Calculated properties

PBE+D3(BJ) gives LiMgF3 [Pm-3m] an incompressibility of 77 GPa.
DFT-PBEsol predicts that Li2VNbO6 [P4/m] (lattice fixed to that of Li2TaNbO6) (remark: doubtful) has an electron effective mass m* of 0.46 m_e.
DFT-r2SCAN gives Cu2NiI6O18 [P-1] a net spin moment of 0.07 μB/atom.
HSE06@PBE gives Si [I-43m] (+2.4% uniaxial strain along [001]) a calculated electronic band gap of 1.72 eV. When unstrained Si (diamond structure, Fd-3m) is measured, the band gap is 1.12 eV.
MACE-MPA-0 (machine-learned potential) predicts that In4PAsSb2 [Cm] (biaxial ε_∥ = +2%, (001) plane) has a volume of 32.6 A^3/atom.
HSE06@PBE gives zirconium tetrabromide [P2/c] (biaxial ε_∥ = +3%, (001) plane) a calculated electronic band gap of 4.25 eV.
DFT-PBEsol predicts that a two-dimensional (2D) nanosheet of BiSbSe3 has an ionisation energy of 5.75 eV.
RPBE+D3 predicts that InAlSb2 [P-4m2] (biaxial ε_∥ = -2.25%, (001) plane) has a strain energy of 7.196 meV atom⁻¹ and a mean in-plane stress σ_∥ (positive = tensile) of -1.604 GPa.
MACE-MPA-0 (machine-learned potential) predicts that InB3N4 [P-43m] (remark: without LO-TO splitting) has a top zone-centre optical mode of 1005 cm-1.
DFT-PBEsol gives Sc2LaAlO6 [R3] a ΔH_f of -3.39 eV/atom.
r2SCAN+rVV10 gives zinc-blende gallium nitride [F-43m] a volume of 11.3 A^3/atom. Measurements on GaN (P63mc) find a volume of 11.52 Å³/atom (diffraction).
DFT-PBE predicts that TiNb2TaO8 [Pm] (+1.2% biaxial strain in the (010) plane) has a volume of 11.9 A^3/atom.
SevenNet-0 (machine-learned potential) predicts that FeCo2Ni [P4mm] has an incompressibility of 174 GPa.
SevenNet-0 (machine-learned potential) gives Sc2InAlO6 [R3] a lowest ω_opt(Γ) (< 0 if imaginary) of 158.4 cm-1.
AM05 predicts that silver aluminum sulfide [P3m1] (+2% uniaxial deformation along [1-100], cell otherwise fixed) (remark: doubtful) has an electron effective mass m* of 0.38 m_e.
r2SCANh predicts that alpha-quartz germanium dioxide [P3121] has a calculated E_g (direct) of 5.112 eV. When it is measured, the band gap is 6.6 eV (hexagonal, quartz type).
DFT-r2SCAN predicts that BiCoS3 [P4mm] (uniaxial strain ∥ [001]: +1%) has a DOS near E_F (about ±0.2 eV) of 0.747 states/eV per atom.
DFT-PBEsol predicts that KLaZr2O6 [Pmm2] (under an applied pressure of 4 GPa) has a cell parameter a of 4.050 Å, a b lattice parameter of 8.231 Å, a cell length c of 4.074 Å, a crystal density of 5.581 g/cm^3, an average nearest-neighbour interatomic distance of 2.166 Å and a shortest K–neighbor distance in the first coordination shell of 2.833 Å.
DFT (LDA) predicts that SnZrS2 [R-3m] (under an applied pressure of 1 GPa) has a DOS near E_F (about ±0.2 eV) of 0.544 states/eV per atom and a ⟨v_F⟩ of 5.659 10⁵ m/s.
MACE-MPA-0 (machine-learned potential) gives FeVO3 [R3c] a volume of 10.9 A^3/atom.
DFT-PBE predicts that β-silicon nitride [P63/m] (+3.6% uniaxial deformation along [11-20], cell otherwise fixed) has a calculated E_g (direct) of 4.472 eV. Measurements on unstrained Si3N4 (cubic spinel, Fd-3m) find a band gap of 4.8 eV (powder, soft X-ray absorption and emission spectroscopy).
GFN1-xTB (tight binding) predicts that B2NP [P3m1] (remark: without LO-TO splitting) has a top zone-centre optical mode of 890 cm-1.
DFT-PBE predicts that In2GaAlO6 [P-6m2] (+1.6% uniaxial deformation along [0001], cell otherwise fixed) has a calculated electronic band gap of 1.49 eV.
DFT-PBEsol gives FeTi2S2Se2 [C2/m] (under an applied pressure of 5 GPa) a calculated electronic band gap of 0.00 eV.
DFT (LDA) gives CrTiCN [Pmmm] a calculated electronic band gap of 0.00 eV.
HSE06@PBE gives Na2Be2O3 [P21/c] (+2.25% shear strain between [001] and [010]) a calculated E_g (direct) of 6.181 eV.
DFT-PBE gives Zn3SSe2 [I-4m2] an incompressibility of 61 GPa.
PBE+D3(BJ) predicts that CuInO2 [P4mm] has a DOS near E_F (about ±0.2 eV) of 0.300 states/eV per atom and a ⟨v_F⟩ of 5.617 10⁵ m/s.
MACE-MPA-0 (machine-learned potential) predicts that CoPtCu [P3m1] (remark: without LO-TO splitting) has a top zone-centre optical mode of 234 cm-1.
DFT-r2SCAN predicts that wurtzite gallium arsenide [P63mc] (biaxial ε_∥ = -1.2%, (0001) plane) has a volume of 22.3 A^3/atom. When unstrained GaAs (F-43m) is measured, the volume is 22.59 Å³/atom (diffraction).
DFT-HSE06 predicts that Ga3Al2P2As3 [R3m] has a calculated E_g (direct) of 1.792 eV.
r2SCAN+D3(BJ)-ATM gives HfZr3O8 [C222] (remark: doubtful) a reciprocal of the direction-averaged inverse hole effective mass of 1.172 m_e.